Computed values

Na2CdGeO4 in Pmn2_1 by hybrid DFT (HSE06) → calculated minimum direct band gap 3.74 eV, density ρ 4.21 g/cm^3, E_compound − E_competing phases -12 meV per atom
HgGa2Te2 in P-3m1 by hybrid DFT (HSE06) → calculated minimum direct band gap 1.45 eV, calculated band gap including spin-orbit coupling 0.24 eV
NiGeS in P2_13 by hybrid DFT (HSE06) → calculated minimum direct band gap 0.61 eV
BaCdOS in P6_3mc by DFT (r2SCAN) → calculated minimum direct band gap 2.40 eV
calcite lutetium borate by hybrid DFT (HSE06) → calculated minimum direct band gap 7.35 eV
SrCa5O6 in C2/m by PBE0 → calculated minimum direct band gap 6.22 eV, calculated band gap including spin-orbit coupling 5.92 eV, density ρ 3.70 g/cm^3, E_compound − E_competing phases 18 meV per atom
SrAc2MoO6 in P2_1/c by DFT (r2SCAN) → calculated minimum direct band gap 0.58 eV
PtRh3O7 in P-1 by DFT (r2SCAN) → calculated minimum direct band gap 0.30 eV
Rb2I4O11 in P1 by hybrid DFT (HSE06) → calculated minimum direct band gap 4.39 eV, calculated band gap including spin-orbit coupling 4.33 eV, density ρ 4.32 g/cm^3, E_compound − E_competing phases -2 meV per atom
CdZnSeS in R3m by hybrid DFT (HSE06) → calculated minimum direct band gap 2.15 eV, density ρ 4.93 g/cm^3, E_compound − E_competing phases 36 meV per atom [expt.: Cd0.5Zn0.5S0.5Se0.5 (wurtzite, P63mc): band gap 2.43 eV (film, 300 K, optical transmission)]
CsAsTeO6 in P312 by DFT (r2SCAN) → calculated minimum direct band gap 3.98 eV
BaLaNb2O3N3 in P1 by hybrid DFT (HSE06) → calculated minimum direct band gap 1.94 eV, calculated band gap including spin-orbit coupling 1.93 eV, density ρ 6.67 g/cm^3, E_compound − E_competing phases 21 meV per atom
BaNiO2 in P4/nmm by r2SCAN+U → calculated minimum direct band gap 2.02 eV
α-GeTe in R3m by hybrid DFT (HSE06) → calculated minimum direct band gap 1.08 eV
BaPb2Co3Ge3O12 in P6_3 by r2SCAN+U → calculated minimum direct band gap 3.41 eV
Sn5PoTe4 in I4mm by hybrid DFT (HSE06) → calculated minimum direct band gap 0.46 eV
Sr4Zn4Sn19 in I-43m by DFT (r2SCAN) → calculated minimum direct band gap 0.20 eV
Ca3IrO6 in R-3 by hybrid DFT (HSE06) → calculated minimum direct band gap 2.25 eV, calculated band gap including spin-orbit coupling 2.06 eV
RbAsCl6 in F-43m by hybrid DFT (HSE06) → calculated minimum direct band gap 1.85 eV
Na2CaSiS4 in P2_12_12 by hybrid DFT (HSE06) → calculated minimum direct band gap 4.02 eV, density ρ 2.30 g/cm^3, E_compound − E_competing phases 32 meV per atom
NbVO5 in P4 by hybrid DFT (HSE06) → calculated minimum direct band gap 3.38 eV
Al4Rh2O9 in P-3c1 by hybrid DFT (HSE06) → calculated minimum direct band gap 3.85 eV, calculated band gap including spin-orbit coupling 3.83 eV, density ρ 5.56 g/cm^3, E_compound − E_competing phases 58 meV per atom
ordered Mg0.75Hg0.25As4 in C2 by hybrid DFT (HSE06) → calculated minimum direct band gap 0.82 eV
MgGa2Se2S2 in C2 by hybrid DFT (HSE06) → calculated minimum direct band gap 3.31 eV, calculated band gap including spin-orbit coupling 3.24 eV
pyrite-type ferrous fluoride by hybrid DFT (HSE06) → calculated minimum direct band gap 3.76 eV
LiSn2N3 in Cmc2_1 by hybrid DFT (HSE06) → calculated minimum direct band gap 1.98 eV
Y2WO6 in P212121 by hybrid DFT (HSE06) → calculated minimum direct band gap 5.02 eV
calcium acetylide in Pa-3 by hybrid DFT (HSE06) → calculated minimum direct band gap 4.86 eV
RuOsBe2Ge2 in P4mm by hybrid DFT (HSE06) → calculated minimum direct band gap 1.01 eV
AlNb3O6 in P6_322 by hybrid DFT (HSE06) → calculated minimum direct band gap 2.35 eV, calculated band gap including spin-orbit coupling 2.06 eV, density ρ 6.15 g/cm^3, E_compound − E_competing phases 59 meV per atom
Hg2Zn3S5 in C2 by r2SCANh → calculated minimum direct band gap 1.87 eV, calculated band gap including spin-orbit coupling 1.86 eV, density ρ 5.77 g/cm^3, E_compound − E_competing phases 19 meV per atom
NaPrSnSe3 in P3m1 by hybrid DFT (HSE06) (remark: 4f levels left out) → calculated minimum direct band gap 2.18 eV, calculated band gap including spin-orbit coupling 1.60 eV